With MACE-MPA-0 (machine-learned potential), we obtain for Sr3ZrSn2O9 (space group Pmm2) (remark: without LO-TO splitting) a highest zone-center phonon of 734 cm⁻¹.
Calculations on Ta2MoGa (space group Fm-3m) (on the lattice of Ta2MoHg) with PET-MAD-S 1.6 (machine-learned potential) (remark: without LO-TO splitting) yield a highest zone-center phonon of 175 cm⁻¹.
Calculations on ordered Si0.5Ge0.5 (space group #186) (ε_biax = -4.5% in the (11-20) plane) with PET-OMAD-S (machine-learned potential) (remark: without LO-TO splitting) yield a highest zone-center phonon of 502 cm⁻¹. Experimentally, Si0.5Ge0.5 (diamond-type random alloy, Fd-3m) has a highest zone-centre phonon of 490 cm⁻¹ (film, 300 K, Raman scattering).
With PBEsol, we obtain for rock-salt AgCl (space group Fm-3m) (remark: without LO-TO splitting) a highest zone-center phonon of 117 cm⁻¹. As measured, it has a highest zone-centre phonon of 105 cm⁻¹ (290 K, far-infrared reflection).
Calculations on CrK2O4 (space group #63) with PBEsol (remark: without LO-TO splitting) yield a highest zone-center phonon of 950 cm⁻¹.
Calculations on WMoS2Se2 (space group P-6m2) (+1% biaxial strain in the (0001) plane, other dimensions held) with r²SCAN+D3(BJ) (remark: without LO-TO splitting) yield a highest zone-center phonon of 457 cm⁻¹.
With PBEsol, we obtain for rocksalt InN (space group #225) (remark: without LO-TO splitting) a highest zone-center phonon of 273 cm⁻¹. In experiments on InN (F-43m), the highest zone-centre phonon is 457 cm⁻¹ (film, Raman scattering).
Calculations on AuScSe2 (space group #156) with PBE (remark: doubtful: it relaxed to a cell whose proportions differ from the given one's by over 8%; without LO-TO splitting) yield a highest zone-center phonon of 294 cm⁻¹.